SiGe7 in P-43m was studied in r2SCAN, where its ρ equals 4.943 g/cm3, its nearest-neighbor distance averaged over all atoms equals 2.433 Å, its lattice constant a equals 5.649 Å, its mean separation ⟨d⟩ between silicon and its 4 closest neighbors equals 2.420 Å and its mean separation ⟨d⟩ between germanium and its 4 closest neighbors equals 2.450 Å.

Within PBEsol, tetragonal Cd2TeS in #115 is found to have a ρ of 5.459 g/cm3, a nearest-neighbor distance averaged over all atoms of 2.620 Å, a mean separation ⟨d⟩ between tellurium and its 4 closest neighbors of 2.777 Å and a mean separation ⟨d⟩ between sulfur and its 4 closest neighbors of 2.567 Å.

Within PBEsol, rhombohedral NbTaLi2O6 in #146 is found to have a ρ of 6.062 g/cm3, a nearest-neighbor distance averaged over all atoms of 1.932 Å, a lattice constant a of 5.138 Å, a c-axis lattice parameter of 13.79 Å, a mean separation ⟨d⟩ between tantalum and its 6 closest neighbors of 1.994 Å and a mean separation ⟨d⟩ between niobium and its 6 closest neighbors of 1.991 Å.

Within LDA, rhombohedral SnSi7GeC7 in #160 is found to have a ρ of 4.130 g/cm3, a nearest-neighbor distance averaged over all atoms of 1.937 Å, a lattice constant a of 6.489 Å, a c-axis lattice parameter of 15.61 Å, a mean separation ⟨d⟩ between germanium and its 4 closest neighbors of 2.181 Å and a mean separation ⟨d⟩ between carbon and its 4 closest neighbors of 1.954 Å.

rhombohedral SnZnMgGeO6 in #146 was studied in PBEsol, where its ρ equals 5.884 g/cm3, its nearest-neighbor distance averaged over all atoms equals 1.951 Å, its lattice constant a equals 5.150 Å, its c-axis lattice parameter equals 13.90 Å, its mean separation ⟨d⟩ between tin and its 6 closest neighbors equals 2.070 Å and its mean separation ⟨d⟩ between germanium and its 6 closest neighbors equals 1.931 Å.

monoclinic Ti2GeO6 in #5 was studied in r2SCAN, where its ρ equals 2.967 g/cm3, its nearest-neighbor distance averaged over all atoms equals 1.772 Å, its lattice constant a equals 9.055 Å, its lattice parameter b equals 5.574 Å, its c-axis lattice parameter equals 5.872 Å and its angle between the a and c axes of the conventional cell equals 93.09 degrees.

Sn3SiGe4 in P-43m was studied in PBEsol, where its ρ equals 5.275 g/cm3, its nearest-neighbor distance averaged over all atoms equals 2.518 Å, its lattice constant a equals 5.967 Å, its mean separation ⟨d⟩ between silicon and its 4 closest neighbors equals 2.450 Å and its mean separation ⟨d⟩ between tin and its 4 closest neighbors equals 2.631 Å.

Within PBE, tetragonal Cd2AuAgSb2 in #115 is found to have a ρ of 8.610 g/cm3, a nearest-neighbor distance averaged over all atoms of 2.887 Å, a mean separation ⟨d⟩ between gold and its 8 closest neighbors of 2.893 Å and a mean separation ⟨d⟩ between silver and its 8 closest neighbors of 2.893 Å.

Within PBE, rhombohedral AlScGaInO6 in #146 is found to have a ρ of 5.416 g/cm3, a nearest-neighbor distance averaged over all atoms of 1.966 Å, a lattice constant a of 5.219 Å, a c-axis lattice parameter of 13.74 Å, a mean separation ⟨d⟩ between aluminum and its 6 closest neighbors of 1.961 Å and a mean separation ⟨d⟩ between scandium and its 6 closest neighbors of 2.143 Å.

Within PBE, orthorhombic Ru2TiGeO8 in #71 is found to have a ρ of 5.858 g/cm3, a nearest-neighbor distance averaged over all atoms of 1.933 Å, a lattice constant a of 5.919 Å, a lattice parameter b of 6.492 Å, a c-axis lattice parameter of 6.649 Å and a mean separation ⟨d⟩ between ruthenium and its 6 closest neighbors of 1.992 Å.

HZn2AsO5 in P-1 was studied in PBEsol, where its ρ equals 4.591 g/cm3, its nearest-neighbor distance averaged over all atoms equals 1.603 Å, its lattice constant a equals 5.580 Å, its lattice parameter b equals 5.799 Å, its c-axis lattice parameter equals 6.782 Å and its mean separation ⟨d⟩ between arsenic and its 4 closest neighbors equals 1.705 Å. Experimentally, HZn2AsO5 (P-1) has a density of 4.67 g/cm³ (paradamite, X-ray density from cell) and a = 5.657 Å (single crystal, single-crystal X-ray diffraction, on the paper's own axes).

orthorhombic Sc3ZrB2C4 in #38 was studied in r2SCAN, where its ρ equals 4.124 g/cm3, its nearest-neighbor distance averaged over all atoms equals 1.784 Å, its lattice constant a equals 4.726 Å, its lattice parameter b equals 4.724 Å, its c-axis lattice parameter equals 10.67 Å and its mean separation ⟨d⟩ between scandium and its 5 closest neighbors equals 2.339 Å.